Computed values

1. In4GaAs5 (I-4): r²SCAN formation energy -0.40 eV/atom
2. Rb2CaCl2Br2 (I4/mmm, #139): LDA (remark: doubtful: it includes the strain energy of another functional's geometry) formation energy -2.26 eV/atom
3. ordered Sn0.25Ge0.5Si0.25Se2 (P-4, #81): PET-OMat-S (machine-learned potential) formation energy -0.31 eV/atom
4. ordered Sn0.25Si0.75O2 (Pmmm, #47): rev-vdW-DF2 (remark: doubtful: it includes the strain energy of another functional's geometry) formation energy -2.43 eV/atom
5. ordered Mg0.4Hg0.2Zn0.4Se (R3m, #160): r²SCAN formation energy -0.95 eV/atom
6. NiAu2AgIn (P3m1): GGA-PBEsol formation energy 0.02 eV/atom
7. ordered Mo0.25W0.75Se3 (R-3, #148): GGA-PBEsol formation energy -0.23 eV/atom
8. potassium silver oxide (KAgO2) (C2/c, #15): HSE06 formation energy -0.55 eV/atom
9. AgCuHgSnS4 (I-4, #82): AM05 formation energy -0.24 eV/atom
10. Nb2InC MAX phase (P63/mmc): PET-OMat-S (machine-learned potential) formation energy -0.45 eV/atom
11. rubidium lithium scandium fluoride (Rb2LiScF6) (Fm-3m, #225): PET-MAD-S 1.6 (machine-learned potential) formation energy -3.63 eV/atom
12. PtSn (Pnma): revTPSS (remark: doubtful: it includes the strain energy of another functional's geometry) formation energy -0.58 eV/atom; vs experiment: PtSn (P63/mmc): formation enthalpy -117 kJ/mol (give or take 0.022, at 298 K, by direct calorimetry)
13. scandium indium nitride (Sc5InN6) (P-3m1, #164): HSE06 (remark: doubtful: it includes the strain energy of another functional's geometry) formation energy -1.72 eV/atom
14. CsLiTeCl6 (P312): GGA-PBEsol formation energy -1.29 eV/atom
15. Ta-W-Ru compound TaWRu (Amm2, #38): SevenNet-0 (machine-learned potential) formation energy -0.22 eV/atom
16. potassium gallium bromide (K4GaBr5) (I4, #79): LDA formation energy -1.74 eV/atom
17. Pt-Zn compound Pt5Zn3 (R-3m, #166): optB88-vdW formation energy -0.43 eV/atom
18. In6NP4As (R3, #146): r²SCAN formation energy -0.27 eV/atom
19. Sc2InYN4 (R3m): PET-OMat-S (machine-learned potential) formation energy -1.33 eV/atom
20. TiAu4 (I4/m): vdW-DF-C09 (remark: doubtful: it includes the strain energy of another functional's geometry) formation energy -0.30 eV/atom
21. Nb2CuSn (P4/mmm): GGA-PBEsol formation energy -0.10 eV/atom
22. Zr2Zn3Ge (Pmm2): SevenNet-0 (machine-learned potential) formation energy -0.39 eV/atom
23. ordered WSe1.25S0.25Te0.5 (P1, #1): LDA (remark: doubtful: it includes the strain energy of another functional's geometry) formation energy -0.44 eV/atom
24. copper cadmium gallium sulfide (CuCdGaS3) (Cm, #8): PET-OMAD-S (machine-learned potential) formation energy -0.60 eV/atom